Simulation summary

crystal & symmetry & theory & remark & result & experimental value \\
\hline
Cu6Br5Cl & P3m1 & r²SCAN+rVV10 shifted to the HSE06 gap & - & n_o(589 nm) 2.16; n (E ∥ c, λ = 589 nm) 2.23 & - \\
NbAlBaO5 & C2/c & r²SCAN & elastically unstable & density 4.96 g/cm3 & - \\
Rb2KBiF6 & Fm-3m & r²SCAN & - & minimum Bi–F interatomic distance 2.25 angstrom; minimum K–F interatomic distance 2.50 angstrom; minimum Rb–F interatomic distance 3.36 angstrom & - \\
SrAl2Sn2 & I4/mmm & r²SCAN & - & real part of the relative permittivity at 633 nm 20; optical dielectric constant (imaginary part, 633 nm) 22 & - \\
In5Cu2La & Immm & r²SCAN & - & DOS(E_F) 0.29 per eV per atom & - \\
Sc4Pd15In & P4/mmm & r²SCAN & - & 5p-projected electron count per In site in the occupied bands 1.9; occupied In 5p band center relative to the Fermi level -3.69 eV & - \\
zirconium titanate (ZrTiO4) & P21/c & r²SCAN & - & formation energy -3.47 eV/atom & ZrTiO4 (alloy, Pbcn): formation enthalpy = -2024 kJ/mol (298.15 K, oxide-melt solution calorimetry) \\
C5H9N9O2S & P-1 & r²SCAN+rVV10 & - & ratio of bulk to shear moduli (K/G) 2.38; longitudinal sound velocity 4.00 km s⁻¹; shear sound velocity 2.08 km s⁻¹; average sound velocity 2.32 km s⁻¹; Θ_D 326 K; amorphous limit of the lattice thermal conductivity 1.0 W/m·K & - \\
Pr4Se3O10F6 & C2/c & HSE & 4f levels left out & calculated band gap 5.87 eV & - \\
AlMg3Sr & P21/m & r²SCAN & - & formation energy -0.09 eV/atom & - \\
Zn2CuY & Cmcm & r²SCAN & - & absorptive part of the interband relative permittivity at 3 eV 13; absorptive part of the interband relative permittivity at 5 eV 6.2 & - \\
Sc10Ge3Bi3 & P-62m & r²SCAN & - & DOS(E_F) (with SOC) 0.76 per eV per atom & - \\